Simulation summary

compound; space group; case; functional; remark; result; observed
titanium niobium nitride (Ti3Nb2N5); No. 71; -; DFT (PBEsol); -; V/N 10 Å^3/atom; -
Pb3C2Ge; No. 156; -0.75% biaxial strain in the (0001) plane; MACE-MPA-0 (machine-learned potential); -; "strain energy Es 0.496 meV/atom; average in-plane stress (tensile positive) -0.489 GPa"; -
SnSi3C2Ge2; No. 156; -; rVV10; -; electronic density of states near the Fermi level (within about 0.2 eV) 0.192 states/eV per atom; -
Mg2HgSeTe2; No. 156; -; WC; -; min. optical phonon freq. at Γ (imag. as negative) 24.22 1/cm; -
Al2PAs; No. 115; -; hybrid DFT (HSE06); -; calculated VBM–CBM gap 2.0 eV; -
aluminum arsenate; No. 82; -0.8% biaxial strain in the (001) plane; DFT (PBEsol); -; relative change in the (001) interplanar spacing 0.584 %; -
Ge9Si; No. 119; -; GFN1-xTB (tight binding); -; "single-crystal elastic constant C44 40.55 GPa; Voigt-Reuss-Hill Poisson ratio ν_VRH 0.287; empirically estimated Vickers hardness 5.155 GPa; aggregate compressional wave velocity VP 4.936 km s⁻¹; polycrystalline transverse sound velocity 2.698 km s⁻¹; θD from the mean sound velocity 309.9 K"; -
NdOBr; Cmme; +1.5% uniaxial strain along [100]; DFT (r2SCAN); -; max. atomic spin moment ms 2.683 Bohr magnetons; -
4H-silicon carbide; -; +1.5% biaxial strain in the (0001) plane; GW (G0W0@PBEsol); -; calculated VBM–CBM gap 3.0 eV; unstrained SiC (4H, P63mc): band gap = 3.3 eV (indirect)
carbon; No. 227; -; B3LYP; -; calculated VBM–CBM gap 6.1 eV; band gap = 5.5 eV (diamond)
cadmium zinc sulfide (CdZnS2); No. 156; -3% biaxial strain in the (11-20) plane; GW (G0W0@LDA); -; calculated minimum vertical band gap 2.555 eV; -
K4Cl3Br; No. 47; +2.4% biaxial strain in the (010) plane, other dimensions held; LAK; -; me* 0.39 m0; -
yttrium gallium aluminum nitride (YGaAlN3); No. 8; +1.5% uniaxial strain along [001]; DFT (PBE); -; "longest N–X distance (X = first-shell neighbor) 2.005 Å; avg. transverse strain εT -0.413 %"; -
CdZn5S5Se; No. 156; -; Stillinger-Weber (force field); without LO-TO splitting; top zone-centre optical mode 461 1/cm; -
beta-GaSe; P63/mmc; -; GW (G0W0@PBE); -; calculated VBM–CBM gap 1.9 eV; band gap = 2.09 eV (hexagonal)
magnesium germanium arsenide; No. 33; -; DFT (PBEsol); -; V/N 25 Å^3/atom; -
sodium tantalum niobium oxide (Na2TaNbO6); No. 25; -; SevenNet-l3i5 (machine-learned potential); -; min. optical phonon freq. at Γ (imag. as negative) -45.30 1/cm; -
rubidium nickel fluoride (Rb3NiF5); No. 127; -; DFT (r2SCAN); -; magnetic moment per atom 0.2 μB per atom; -
mercury zinc sulfide (HgZnS2); No. 156; P3m1 order with 38% unlike pairs; DFT (PBEsol); -; V/N 22 Å^3/atom; -
rock-salt silver bromide; -; at 1.5 GPa; DFT (r2SCAN); -; "length of lattice vector a 5.725 Å; density 6.647 g/cm^3; mean nearest-neighbour distance 2.863 Å; shortest Br nearest-neighbour distance 2.863 Å; longest Br–X distance (X = first-shell neighbor) 2.863 Å; volume strain εV -2.972 %"; "AgBr (Fm-3m) at ambient pressure: a = 5.775 Å; AgBr (rock-salt, Fm-3m) at ambient pressure: density = 6.473 g/cm³"
iron cobalt boride (FeCoB2); No. 26; -2.4% biaxial strain in the (001) plane; DFT (PBEsol); -; V/N 7 Å^3/atom; -
Ga5P2As2Sb; No. 160; -; LAK; -; me* 0.17 m0; -
lead bismuth vanadium oxide (Pb2BiVO6); No. 25; -; DFT (PBEsol); doubtful; me* 1.94 m0; -
gallium aluminum selenide (GaAlSe3); No. 12; -1% biaxial strain in the (001) plane; DFT (PBE); -; V/N 23 Å^3/atom; -